SrCa2Zn (space group P4/mmm); HSE12s; θD from the mean sound velocity: 210.3 K
ScBr2I (space group #12), at 2 GPa; HSE06+D3(BJ); lowest zone-center optical phonon frequency (negative if imaginary): 54.62 cm-1
IrNaCs2Cl6 (space group #225); vdW-DF3-opt2; calculated lowest direct bandgap: 1.409 eV
LaPt5P (space group P4/mmm); PBEsol (remark: without LO-TO splitting); highest-frequency Γ mode without LO–TO splitting: 322 cm-1
Cu2SiO4 (space group #122), +1.6% biaxial strain in the (001) plane; PBEsol (remark: doubtful; without LO-TO splitting); highest-frequency Γ mode without LO–TO splitting: 849 cm-1
Ba2Sb2O7 (space group #74), on the lattice of Sr2Sb2O7; PBEsol (remark: without LO-TO splitting); highest-frequency Γ mode without LO–TO splitting: 792 cm-1
AlIn3SbAs3 (space group #8); HSE06; longitudinal sound speed in the polycrystalline material: 4.335 km/s; polycrystalline transverse sound velocity: 2.422 km/s; θD from the mean sound velocity: 262.9 K
CdMgO2 (space group #166), -1% biaxial strain in the (0001) plane; rev-vdW-DF2; E(ε) − E(0): 2.098 meV per atom; average in-plane normal stress (+ tensile, − compressive): -2.771 GPa
CuMo (space group #123); v2-sregTM; calculated band gap: 0.00 eV
AgCd3Pt6 (space group #6); HSE06; average volume per atom: 16.4 Å^3/atom
Pb2SeTe (space group #164); PBEsol; ΔEf: -0.30 eV per atom
AuSrSi2P3 (space group #11); HSE06; ρ: 4.601 g/cm3; mean distance to the closest neighbouring atom: 2.399 Å; length of lattice vector a: 4.666 Å; b lattice parameter: 10.40 Å; unit-cell edge length c: 6.768 Å; cell angle beta (conventional cell): 107.7 deg
ZnTe (space group #181), +1.5% uniaxial strain along [0001]; LAK; calculated lowest direct bandgap: 1.053 eV; vs measured: unstrained ZnTe (F-43m): band gap = 2.39 eV (2 K)
RbGeP (space group R3m); PBEsol; ΔEf: -0.27 eV per atom
orthorhombic PdSi, -3.6% biaxial strain in the (100) plane, other dimensions held; PBEsol; DOS near EF (about ±0.2 eV): 0.266 states/eV per atom; E(ε) − E(0): 50.47 meV per atom; average in-plane normal stress (+ tensile, − compressive): -16.82 GPa
ZrGa2Al3 (space group P-4m2); HSE06; average volume per atom: 18.1 Å^3/atom
CaNaBN2 (space group #119); PBEsol; lowest zone-center optical phonon frequency (negative if imaginary): 132.5 cm-1; one-third of the trace of the high-frequency dielectric tensor: 3.083; static refractive index n(0) averaged over directions: 1.756; birefringence Δn (ne − no): 0.174
MgPb4Se3S2 (space group Immm); PBEsol; ρ: 7.446 g/cm3; mean distance to the closest neighbouring atom: 2.887 Å; length of lattice vector a: 4.132 Å; b lattice parameter: 5.936 Å; unit-cell edge length c: 20.99 Å; average distance from S to its 6 nearest neighbors: 2.914 Å
In3Ga2P3Bi2 (space group #160); MACE-MPA-0 (machine-learned potential); ΔEf: -0.10 eV per atom
Ca5SrSb3At3 (space group #8), at 6 GPa; r2SCAN; average volume per atom: 31.5 Å^3/atom
Ag3SeF2 (space group #71); SevenNet-0 (machine-learned potential) (remark: doubtful: it relaxed to a cell whose proportions differ from the given one's by over 8%); average volume per atom: 17.3 Å^3/atom
Ca2NCl (space group R-3m); LAK (remark: doubtful: it includes the strain energy of another functional's geometry); ΔEf: -1.81 eV per atom
CuSn (space group #166); LDA; DOS near EF (about ±0.2 eV): 0.352 states/eV per atom; average Fermi velocity: 12.84 10⁵ m/s; ΔE relative to P63/mmc: 208.2 meV per atom
Ag2Y3 (space group #65); LDA; DOS near EF (about ±0.2 eV): 1.015 states/eV per atom